DFT results

Q: What does MACE-MPA-0 (machine-learned potential) give for Sc4SnSb2Se (I-42m, No. 121)?
A: The formation energy is -0.50 eV per atom.

Task: estimate the PBE0 result for ordered SnPbS0.5Se1.5 (P3m1, No. 156) (external pressure of 1.5 GPa).
Answer: calculated band gap 1.84 eV

Q: What does MACE-MPA-0 (machine-learned potential) give for Pd2AuSn (P4/mmm)?
A: The elastic constant C44 is 32.64 GPa, the Poisson's ratio (Hill average) is 0.385, the longitudinal speed of sound in a polycrystal is 3.645 km/s, the transverse speed of sound in a polycrystal is 1.579 km/s and the elastic Debye temperature is 204.3 K.

Q: What does revTPSS give for BaZn2Bi2 (I4/mmm, No. 139) (ε = +1.5% along [110], all other strain components zero)?
A: The calculated band gap is 0.00 eV.

Q: What does DFT (r2SCAN) give for Ag2Al (Cmcm, No. 63)?
A: The elastic Debye temperature is 275.5 K.

Q: What does AM05 give for SrPtAs2 (Cmcm)?
A: The calculated band gap is 0.00 eV.

Task: estimate the DFT (PBEsol) result for Cd2ZnSe3 (P3m1, No. 156).
Answer: volume 26.2 Å³ per atom

Task: estimate the hybrid DFT (HSE06) result for Ba2RuPbS6 (P4/mmm) (at 3 GPa).
Answer: net magnetic moment 0.31 μB per atom

Q: What does DFT (PBEsol) give for Pd2PtNi9 (P4/mmm, No. 123)?
A: The density is 11.19 g/cm³, the mean distance to the nearest neighbour is 2.537 Å, the lattice constant a is 3.590 Å, the lattice constant c is 10.78 Å and the mean distance from the Pd site to its 12 nearest neighbours is 2.539 Å.

Q: What does MACE-MPA-0 (machine-learned potential) give for ordered Cs2PbCl2I0.5Br1.5 (Amm2, No. 38)?
A: The formation energy is -1.67 eV per atom.

Task: estimate the HSE06+D3(BJ) result for ordered Ga0.5Al0.5Te0.125Se0.875 (P3m1, No. 156).
Answer: calculated band gap 1.38 eV

Q: What does DFT (LDA) give for C4O2Se4 (P2_1/c, No. 14) (remark: doubtful)?
A: The mean electron effective mass is 1.82 electron masses.

Q: What does hybrid DFT (HSE06) give for ordered Sn0.5Ge0.5Se0.25Te0.75 (Pm, No. 6) (+0.8% axial strain in the [010] direction)?
A: The calculated band gap is 0.70 eV.

Q: What does SevenNet-l3i5 (machine-learned potential) give for Zr2GaB (R-3m, No. 166)?
A: The formation energy is -0.46 eV per atom.

Q: What does hybrid DFT (HSE06) give for Cu2GeSe3 (Cc) (+3.6% shear strain between [100] and [010])?
A: The calculated smallest direct gap is 0.497 eV.
Experiment gives unstrained Cu2GeSe3 (Cc) a band gap of 0.81 eV (300 K, optical absorption edge).

Task: estimate the HSEsol result for Ba2CaSeO6 (Fm-3m, No. 225).
Answer: calculated band gap 4.60 eV

Q: What does DFT (PBEsol) give for Bi6O8Te (R-3, No. 148)?
A: The median energy of the optical transitions is 4.158 eV.

Q: What does r2SCAN+D3(BJ) give for NS3F (Pc)?
A: The volume is 19.5 Å³ per atom.

Q: What does hybrid DFT (HSE06) give for NiVO4 (C2/m, No. 12) (ε = +3% along [010], all other strain components zero) (remark: doubtful)?
A: The calculated band gap is 0.95 eV.

Task: estimate the DFT (LDA) result for Ta4CoRh (F-43m, No. 216) (remark: not the ground state; doubtful).
Answer: calculated band gap 0.00 eV

Q: What does MACE-MPA-0 (machine-learned potential) give for MgCdHfO4 (Imma, No. 74)?
A: The lowest optical phonon at the zone centre (negative if imaginary) is 79.27 cm⁻¹.

Task: estimate the DFT (PBEsol) result for corundum-type V2O3 (R-3c).
Answer: density of states within about 0.2 eV of the Fermi level 0.304 states/eV per atom, spin polarisation near the Fermi level 23.09 % and largest spin moment on one atom 1.018 μB
As measured, V2O3 (R-3c) has an ordered moment of 1.2 μB (for V).

Task: estimate the DFT (r2SCAN) result for NiAgCu6 (P2/m, No. 10) (external pressure of 5 GPa).
Answer: lattice constant a 4.379 Å, lattice constant b 2.587 Å, lattice constant c 8.439 Å, density 9.700 g/cm³, mean distance to the nearest neighbour 2.481 Å and shortest distance from Cu to its first shell of neighbours 2.436 Å

Q: What does DFT (PBEsol) give for ordered Cd0.5Zn0.5Te (P4/mmm, No. 123)?
A: The elastic constant C13 is 37.35 GPa, the elastic constant C33 is 103.4 GPa, the elastic constant C44 is 17.61 GPa, the Poisson's ratio (Hill average) is 0.329, the longitudinal speed of sound in a polycrystal is 3.548 km/s and the transverse speed of sound in a polycrystal is 1.791 km/s.

Task: estimate the DFT (r2SCAN) result for Au3GaTe4 (I-42m, No. 121).
Answer: bulk modulus 59 GPa

Task: estimate the MACE-MPA-0+D3(BJ) (machine-learned potential) result for ZnAl2ZrN4 (Pm, No. 6).
Answer: bulk modulus 170 GPa

Task: estimate the hybrid DFT (HSE06) result for MgZn5SeTe5 (P3m1, No. 156).
Answer: mean electron effective mass 0.13 electron masses

Task: estimate the DFT (r2SCAN) result for TiRuO3 (R3c, No. 161).
Answer: calculated band gap 0.64 eV

Task: estimate the DSH result for Rb2CaSe2O8 (R-3m).
Answer: calculated smallest direct gap 8.605 eV

Q: What does hybrid DFT (HSE06) give for YAgO2 (R-3m, No. 166)?
A: The calculated band gap is 3.85 eV.

Task: estimate the rSCAN result for TlAlPo2 (I4/mcm) (+1.5% biaxial strain in the (001) plane).
Answer: volume 34.9 Å³ per atom

Task: estimate the SCAN result for C10H10O4S2 (P-1) (at 2 GPa).
Answer: hole mass (harmonic mean over directions) 1.359 m_e